First-principles data

1. trigonal B6N3AsP2 in P31m, no. 157: PBE E_f -0.13 eV/atom
2. HfTi2, (100) film, about 7 Å thick ({111} on the underlying cubic axes), with Ta for the outermost Ti: r2SCAN workfunction 4.55 eV
3. FeB-type hafnium monosilicide in Pnma, no. 62, (100) surface plane, 3.4 Å film: PBEsol density of states N(E) averaged over approximately E_F ± 0.2 eV 0.879 states/eV per atom
4. TiTaAlC in P-3m1, In substituting for Al, 1 in 8: PET-OMat-S (machine-learned potential) energy of substitution 0.45 eV
5. cubic Y4Pt4SnGe3 in P-43m, no. 215: r2SCAN E_f -1.03 eV/atom
6. KO4I in I41/a, (001) surface, 6.5 Å film: PBE IP 7.79 eV
7. NaLi2AgCl4 in R3m: PET-OMat-S (machine-learned potential) Voigt–Reuss–Hill shear modulus 11.27 GPa, isotropic Young's modulus in the Voigt–Reuss–Hill (VRH) scheme 30.06 GPa, maximum phonon frequency at Γ (simulation cell) 347.8 cm^-1
8. tetragonal HZO in I-4m2, no. 119: PBEsol unit-cell edge length a 3.991 Å, unit-cell edge length c 10.59 Å, ρ_calc 6.570 g/cm3, mean NN distance 2.060 Å, shortest interatomic distance 2.057 Å
9. rhombohedral InBP2 in R3m, no. 160, (11-20) surface plane, 9.1 Å film: revPBE IP 4.64 eV
10. α-SnSe in Pnma, sheet, 3 layers: LDA electron affinity χ 3.97 eV [lab value: SnSe (orthorhombic (GeS-type, Pnma)): electron affinity 4.03 eV ((100) face, photoemission plus optical absorption)]
11. trigonal AgCuAl3 in P3m1, no. 156, (11-20) surface plane, 8.5 Å film: PET-MAD-S 1.6 (machine-learned potential) γ_surf 1.02 J/m²
12. cubic potassium tantalate in Pm-3m, no. 221, neutral tantalum vacancy defect (Vac_Ta), 40-atom cell: HSEsol (remark: doubtful: the moment doesn't fit the electron count, so bands are partly filled on this k-mesh) calculated largest eigenvalue gap in the neighborhood of the Fermi level 1.294 eV, calculated E_LUMO − E_HOMO 0.000 eV, total magnetization of the cell 4 Bohr magnetons, largest atomic spin magnetic moment 0.480 Bohr magnetons [lab value: undoped KTaO3 (Pm-3m): band gap 3.4 eV]
13. monoclinic Na2Sb2Te3Se in Pm, no. 6: LDA calculated band-gap energy 0.66 eV
14. triclinic Hf7ZrCN7 in P1, no. 1, neutral nitrogen vacancy defect (Vac_N) (site 1 of 7), 32-atom cell: r2SCAN density of states N(E) averaged over approximately E_F ± 0.4 eV 0.239 states/eV per atom
15. nickel germanide, (001) film, about 12 Å thick, with Al for the outermost Ge: PBE workfunction 4.02 eV
16. wurtzite CdTe in P63mc, (10-10) surface, 4.0 Å film: PBE0@PBE IP 6.19 eV [lab value: CdTe (phase not stated): ionisation energy 5.78 eV (photothreshold)]
17. hexagonal CoCu in P63/mmc, no. 194, (10-10) surface plane, 8.5 Å film: MEAM (force field) γ_surf 1.56 J/m²
18. orthorhombic MgSiN2 in Pna21, Cu substituting for Mg, 1 in 8: PET-OMat-S+D3(BJ) (machine-learned potential) energy of substitution 3.72 eV
19. monoclinic TaWS4 in Cm, no. 8: PBE+D3(BJ) average volume per atom 17.9 Å3/atom
20. orthorhombic AgCuCd in Imma, no. 74: optB88-vdW calculated band-gap energy 0.00 eV
21. orthorhombic CoPtSi2 in Pmc21, no. 26, (010) surface plane, 11.8 Å film: PW91 calculated band-gap energy 0.00 eV
22. CdZnS2, (11-20) film, about 8 Å thick (on the ordered crystal's own axes): PBEsol IP 6.13 eV
23. GaAlN2 in Pmn21: PET-MAD-S 1.6 (machine-learned potential) E_f -1.16 eV/atom
24. monoclinic CsInTe3 in P21/c, no. 14, (010) surface plane, 19.9 Å film: PBE calculated E_g (direct) 1.183 eV
25. rock-salt strontium telluride in Fm-3m, no. 225, tellurium-site iodine (I_Te), 1 in 16: rSCAN (remark: doubtful) total magnetization of the cell 0.009 Bohr magnetons, largest atomic spin magnetic moment 0.000 Bohr magnetons
26. orthorhombic FeNiB2 in Pmc21, no. 26, (010) surface plane, 3.9 Å film: r2SCAN (remark: doubtful: it includes the strain energy of another functional's geometry) γ_surf 2.87 J/m²
27. wurtzite indium antimonide, (11-20) surface plane, 9.4 Å film: LDA electron affinity χ 4.03 eV [lab value: InSb (zincblende, F-43m): electron affinity 4.59 eV (298 K)]
28. Fe3Al in Fm-3m, In substituting for Al, 1 in 8: LDA (remark: doubtful: the average over energy may be far from the value at the Fermi level itself, and can even change the other way) density of states N(E) averaged over approximately E_F ± 0.4 eV 1.138 states/eV per atom, spin polarization near the Fermi level -10.36 %
29. TiSiC2 in R3m: PBE lowest optical phonon frequency at Γ (imaginary shown as negative) 169.1 cm^-1
30. stishovite (SiO2) in P42/mnm, (110) surface, 11.8 Å film: HSE06@PBE calculated band-gap energy 5.94 eV [lab value: bulk SiO2 (P42/mnm): optical gap 8.75 eV (single crystal, 290 K, optical absorption threshold)]
31. tetragonal InAlP2 in P-4m2, no. 115: HSE06@PBE calculated largest eigenvalue gap in the neighborhood of the Fermi level 2.259 eV, calculated E_LUMO − E_HOMO 2.259 eV [lab value: Al0.5In0.5P (alloy, F-43m): smallest direct gap 2.61 eV (film, 6e+17 carriers per cm³, p-type cladding layer in laser structure, photoreflectance)]
32. rhombohedral HfZrCN in R3m, no. 160, (11-20) surface plane, 6.5 Å film: PBE mean NN distance 2.145 Å, geometric slab thickness excluding atomic radii 4.836 Å, shortest interatomic distance 2.110 Å